{"formula": "Hf3NbC4", "sg": "P4/mmm", "case": "on the lattice of Hf3ZrC4", "xc": "DFT-PBEsol", "phonon resistivity ρ_ph perpendicular to c at T = 300 K [μΩ-cm]": 26.60, "c-axis resistivity due to electron-phonon scattering at 300 K [μΩ-cm]": 18.67, "electron-phonon interaction constant lambda": 0.504, "electronic mean free path at T = 300 K [nm]": 7.204}
{"formula": "SrAg6F8", "sg": "R-3", "xc": "DFT-PBEsol", "effective mass of electrons [m₀]": 0.67}
{"formula": "hexagonal lanthanum(III) oxide", "sg": "No. 164", "case": "uniaxial [11̄00] strain of -1%", "measured": "unstrained La2O3 (P-3m1): highest zone-centre phonon = 408 cm⁻¹ (single crystal, Raman spectroscopy)", "xc": "DFT-PBEsol", "remark": "without LO-TO splitting", "maximum zone-center phonon frequency (no LO-TO splitting) [1/cm]": 439}
{"formula": "Tl₂At₃", "sg": "No. 141", "xc": "DFT-HSE06", "average volume per atom [Å^3/atom]": 43}
{"formula": "Ta5Cr", "sg": "P-3m1", "xc": "DFT-PBEsol", "C33 [GPa]": 290.8, "C44 [GPa]": 72.21, "Poisson's ratio (Voigt–Reuss–Hill average)": 0.361, "aggregate compressional wave velocity V_P [km/s]": 4.314, "isotropic aggregate V_S [km/s]": 2.012, "Debye temperature Θ_D from the average sound velocity [K]": 264.3}
{"formula": "ordered Sc₀.₅In₀.₅N", "sg": "No. 156", "case": "at 12 GPa", "xc": "DFT-PBEsol", "average volume per atom [Å^3/atom]": 13}
{"formula": "RbYS2", "sg": "P-3m1", "xc": "RS-DDH", "calculated smallest direct gap [eV]": 4.224}
{"formula": "ordered Cd₀.₄Zn₀.₆S₀.₄Se₀.₆", "sg": "No. 160", "case": "under biaxial strain of +2% in the (112̄0) plane", "xc": "Stillinger-Weber (force field)", "average volume per atom [Å^3/atom]": 24}
{"formula": "ScNbO4", "sg": "C2/m", "xc": "HISS", "effective mass of electrons [m₀]": 0.98}
{"formula": "Ti₂N₂O", "sg": "No. 139", "case": "same cell size and shape as Zr₂N₂O", "xc": "rSCAN", "calculated smallest direct gap [eV]": 1.339}
{"formula": "LaAg₄In₂", "sg": "No. 139", "xc": "vdW-DF2", "average volume per atom [Å^3/atom]": 25}
{"formula": "ordered Si₀.₅Ge₀.₅", "sg": "No. 44", "xc": "DFT-HSE06", "average volume per atom [Å^3/atom]": 21}
{"formula": "AgBS₂", "sg": "No. 122", "xc": "DFT-PBEsol", "hole conductivity effective mass (directional harmonic mean) [m₀]": 0.704, "G_VRH [GPa]": 24.00, "Young's modulus E in the Hill approximation [GPa]": 66.92, "C11 [GPa]": 154.5, "C12 [GPa]": 92.51}
{"formula": "ordered Cs₀.₅Rb₀.₂₅K₀.₂₅I", "sg": "No. 65", "xc": "DFT (LDA)", "Debye temperature Θ_D from the average sound velocity [K]": 125.4}
{"formula": "Ba₂Sb₂Se₅", "sg": "No. 14", "xc": "GW (G₀W₀@r2SCAN)", "calculated energy band gap [eV]": 1.9}
{"formula": "SrAuIn₂Ge", "sg": "No. 107", "xc": "PET-OMat-S (machine-learned potential)", "lowest zone-center optical phonon frequency (negative if imaginary) [1/cm]": 50.09}